Computed values

compound & space group & functional & calculated electronic band gap [eV] & experiment \\
\hline
ZnSe & Fm-3m & hybrid DFT (HSE06) & 0.00 & ZnSe (F-43m): band gap 2.67 eV (300 K, direct) \\
strontium hafnate & Pnma, no. 62 & hybrid DFT (HSE06) & 5.88 & SrHfO3 (Pnma): band gap 6.1 eV (film, spectroscopic ellipsometry) \\
In17GaMo3O36 & P1 & hybrid DFT (HSE06) & 3.68 & - \\
Cl2CsKO8 & P21/m, no. 11 & an optimally tuned hybrid with spin-orbit coupling & 10.79 & - \\
CsHgTe & Immm, no. 71 & hybrid DFT (HSE06) & 1.00 & - \\
Ag3BiSe3 & R3c, no. 161 & hybrid DFT (HSE06) & 1.26 & - \\
Cd3HgSe4 & Pmn21, no. 31 & hybrid DFT (HSE06) & 1.14 & - \\
I2LuO2Sc & Pmm2, no. 25 & hybrid DFT (HSE06) & 3.47 & - \\
Ba2GeSe & C2/m & hybrid DFT (HSE06) & 0.00 & - \\
CaIn2Se4 & R-3m, no. 166 & hybrid DFT (HSE06) & 0.85 & - \\
Au2F8Zn & P21/c, no. 14 & hybrid DFT (HSE06) & 3.92 & - \\
LiPd2Sb2 & P-6m2, no. 187 & DFT (r2SCAN) & 0.00 & - \\